Within r2SCAN, perovskite KMgF3 [Pm-3m] is found to have a calculated band gap of 8.34 eV. cubic ZnSe [No. 216] (on the lattice of ZnS) was studied in r2SCANh, where its calculated band gap equals 3.32 eV. As measured, unstrained ZnSe (wurtzite, P63mc) has a band gap of 2.8 eV (0 K, direct). Within HSE06, trigonal SnO2 [No. 154] is found to have a calculated band gap of 3.35 eV. Measurements on SnO2 (tetragonal, P42/mnm) find a band gap of 3.6 eV. monoclinic InP3O9 [No. 9] (-1.5% biaxial strain in the (001) plane) was studied in PBE, where its calculated band gap equals 4.48 eV. As measured, unstrained InP3O9 (phase not stated) has a band gap of 5.6 eV. Within PBEsol, orthorhombic Sr2OCl2 [No. 65] (on the lattice of Ba2OCl2) is found to have a calculated band gap of 3.12 eV. LiCuH2 [P4/mmm] was studied in PBEsol, where its calculated band gap equals 0.00 eV. monoclinic AlGaO3 [No. 8] was studied in RPBE, where its calculated band gap equals 3.29 eV. In experiments on AlGaO3 (alloy, R-3c), the band gap is 6.45 eV (film, XPS energy-loss onset). Within PBE, trigonal Cu2AlGaO4 [No. 164] (-3% biaxial strain in the (0001) plane, other dimensions held) is found to have a calculated band gap of 1.37 eV. Experiment gives unstrained CuAl0.5Ga0.5O2 (alloy, R-3m) a band gap of 2.84 eV (optical absorption). An isolated sheet of MoO3 was studied in PBEsol, where its calculated band gap equals 1.65 eV. Within TPSS, tetragonal KCuTiN2 [No. 115] is found to have a calculated band gap of 1.18 eV. Within r2SCAN, orthorhombic Hf2TiO6 [No. 71] (on the lattice of Hf2ZrO6) is found to have a calculated band gap of 1.91 eV. Within PBE0@PBE, orthorhombic LiC [No. 71] (-0.75% biaxial strain in the (100) plane) is found to have a calculated band gap of 5.40 eV. VZr2TaSi4 [Pmm2] was studied in PBE, where its calculated band gap equals 0.00 eV. Within HSE06@PBE, hexagonal Sn6SiO8 [No. 186] (+1% uniaxial strain along [0001], other dimensions held) is found to have a calculated band gap of 2.60 eV. trigonal ordered In0.5Ga0.5P [No. 156] was studied in HSE06@PBE, where its calculated band gap equals 1.29 eV. Experimentally, In0.5Ga0.5P (alloy, F-43m) has a band gap of 1.9 eV (298 K, direct, random alloy (disordered Ga/In)). Within PBEsol, a sheet of PbBr2 is found to have a calculated band gap of 2.67 eV. Within PBEsol, tetragonal Cs3TaO8 [No. 121] is found to have a calculated band gap of 3.06 eV. rhombohedral GeSb2Te4 [No. 166] (-1.5% uniaxial strain along [1-100]) was studied in PBEsol, where its calculated band gap equals 0.00 eV. Within r2SCAN, ScAlN2 [P3m1] (+0.75% uniaxial strain along [0001]) is found to have a calculated band gap of 3.56 eV. Within LDA, cubic Li3OBr [No. 221] (on the lattice of Li3OCl) is found to have a calculated band gap of 4.35 eV. Within PBEsol, PtAgCuAl [Pmmm] (+0.5% uniaxial strain along [010]) is found to have a calculated band gap of 0.00 eV. Within optB88-vdW, hexagonal TiMoN2 [No. 187] (at 4 GPa) is found to have a calculated band gap of 0.00 eV. Within PBEsol, hexagonal CsAsO2 [No. 194] is found to have a calculated band gap of 0.00 eV. trigonal In2GaN3 [No. 156] was studied in LDA (remark: doubtful: the gap is so narrow that the bands may be crossed or inverted), where its calculated band gap equals 0.05 eV.